First-principles data

When AlB₅P₆ (space group #189) (at a pressure of 2 GPa) is calculated with PBE+D3(BJ), the ΔV/V is -5.456 %.
We ran HSE06@PBE on NaNbO2 (space group P63/mmc) and found that its calculated band-gap energy is 2.15 eV.
When ThPd₂Si₂ (space group #139) (+2.4% (001) biaxial strain) is calculated with AM05, the calculated band-gap energy is 0.00 eV.
We ran DFT-PBE on zinc-blende gallium antimonide (space group #216) and found that its compression modulus is 45 GPa. In the lab, it shows a bulk modulus of 57 GPa (zincblende).
We ran DFT-PBE on defect chalcopyrite zinc thiogallate (space group #82) and found that its lattice parameter a is 5.378 angstrom, its cell parameter along the c axis is 10.55 angstrom, its ρ is 3.624 g/cc and its average distance from each atom to its closest neighbor is 2.331 angstrom. In the lab, ZnGa2S4 (I-4) shows a = 5.274, c = 10.44 Å (thiogallate) and a density of 3.8 g/cm³ (thiogallate).
When PtCu₃ (space group #221) is calculated with DFT (LDA) (remark: doubtful), the avg. Fermi velocity v_F is 6.301 10⁵ m/s.
We ran DFT-PBE on rock-salt chromium nitride (space group #225) (remark: not the ground state) and found that its near-Fermi-level density of states (DOS, window half-width ≈ 0.2 eV) is 1.102 states/eV per atom, its avg. Fermi velocity v_F is 2.155 10⁵ m/s, its spin polarization ratio near the Fermi energy is 73.38 % and its largest atomic spin magnetic moment is 2.519 μ_B. When it is measured, the ordered moment is 2.4 μB (for Cr, in the orthorhombic phase below the Néel point, by neutron diffraction).
We ran DFT (LDA) on Pb₂RuTaO₆ (space group #123) and found that its near-Fermi-level density of states (DOS, window half-width ≈ 0.2 eV) is 0.368 states/eV per atom, its spin polarization ratio near the Fermi energy is -22.08 % and its largest atomic spin magnetic moment is 0.564 μ_B.
We ran DFT-r2SCAN on ordered GaP₀.₅As₀.₅ (space group #8) (-3% (100) biaxial strain) and found that its V/N is 20.5 Å3/atom.
When cubic perovskite strontium cobaltite (space group #221) (-2% (001) biaxial strain) is calculated with DFT-PBE, the near-Fermi-level density of states (DOS, window half-width ≈ 0.2 eV) is 0.630 states/eV per atom, the spin polarization ratio near the Fermi energy is -74.85 % and the largest atomic spin magnetic moment is 1.884 μ_B. As measured, SrCoO3 (cubic perovskite, Pm-3m) has an ordered moment of 2.5 μB (single crystal, for Co, high-pressure synthesis).
When wurtzite magnesium selenide (space group #186) is calculated with MACE-MPA-0 (machine-learned potential), the V/N is 27.1 Å3/atom.
When SnHf₃C₂Ge₂ (space group #156) is calculated with PET-OMat-S (machine-learned potential) (remark: without LO-TO splitting), the ω_max(Γ) is 664 cm-1.
We ran DFT-r2SCAN on GaTa (space group #65) and found that its lowest zone-centre optic mode frequency (negative when imaginary) is 62.78 cm-1.
When W2S3Te (space group P3m1) is calculated with PBE+D3(BJ), the enthalpy of formation is -0.69 eV/atom.
We ran DFT-PBEsol on Zn4SSeTe2 (space group Pm) and found that its average electron effective mass is 0.10 m_e.
We ran MACE-MPA-0 (machine-learned potential) on CdHgPCl (space group Pmm2) and found that its V/N is 29.4 Å3/atom.
We ran MACE-MPA-0 (machine-learned potential) on ordered MoSe₀.₂₅Te₁.₇₅ (space group #6) (remark: doubtful: it includes the strain energy of another functional's geometry) and found that its enthalpy of formation is -0.28 eV/atom.
We ran PBEsol0 on MgZn₅O₆ (space group #164) and found that its calculated smallest valence-to-conduction band gap at the same k-point is 3.472 eV.
When CdSSe4 (space group Pmn21) (+0.8% uniaxial strain along [100]) is calculated with DFT (LDA), the calculated smallest valence-to-conduction band gap at the same k-point is 0.574 eV.
When Ge2CO2 (space group I-4m2) (-1% biaxial strain in the (001) plane) is calculated with HSE06@PBE, the calculated band-gap energy is 2.80 eV.
When HgBe7Te8 (space group Pm) is calculated with SevenNet-0 (machine-learned potential), the V/N is 24.2 Å3/atom.
When CsCu₃S₂ (space group #164) is calculated with MS2 (remark: doubtful), the average electron effective mass is 0.60 m_e.
We ran MACE-MPA-0 (machine-learned potential) on CdO (space group F-43m) (+1% biaxial strain in the (110) plane) and found that its lowest zone-centre optic mode frequency (negative when imaginary) is 297.7 cm-1.
When GeSb₂Te₄ (GST124) (space group #166) (uniaxial strain ∥ [1-100]: +2%, transverse dimensions constant) is calculated with DFT (LDA), the elastic strain energy is 2.564 meV/atom and the uniaxial tensile stress (negative in compression) is 1.355 GPa.
When Cd2ZnBr6 (space group P-3m1) is calculated with PBE+D3(BJ), the enthalpy of formation is -1.04 eV/atom.
We ran DFT-PBEsol on B2 nickel monoaluminide (remark: without LO-TO splitting) and found that its ω_max(Γ) is 303 cm-1.
When fluorite-type strontium bromide is calculated with PW91, the compression modulus is 30 GPa.
When HfO2 (space group P42/nmc) is calculated with GW (G0W0@PBE), the calculated band-gap energy is 6.33 eV. When HfO2 (phase not stated) is measured, the band gap is 5.9 eV.
We ran DFT-PBEsol on a freestanding sheet of Mo₃S₄Te₂ (uniaxial strain ε_xx = +0.8%, x ∥ shortest lattice vector) and found that its resulting in-plane strain in the transverse direction is -0.171 %.
We ran PET-OMat-S (machine-learned potential) on FeCo2Ni (space group Pmmm) and found that its G_VRH is 71.06 GPa, its isotropic Young's modulus in the Voigt–Reuss–Hill (VRH) scheme is 187.6 GPa, its Poisson's ratio (Voigt–Reuss–Hill average) is 0.320, its aggregate compressional wave velocity V_P is 5.543 km s⁻¹, its polycrystalline shear wave velocity is 2.853 km s⁻¹ and its Debye temperature (elastic) is 427.0 K.
We ran DFT-r2SCAN on AuPdZn₂ (space group #225) and found that its near-Fermi-level density of states (DOS, window half-width ≈ 0.2 eV) is 0.292 states/eV per atom and its avg. Fermi velocity v_F is 12.11 10⁵ m/s.
When Ru₃RhAl₄ (space group #229) is calculated with DFT-r2SCAN (remark: doubtful), the near-Fermi-level density of states (DOS, window half-width ≈ 0.4 eV) is 0.597 states/eV per atom.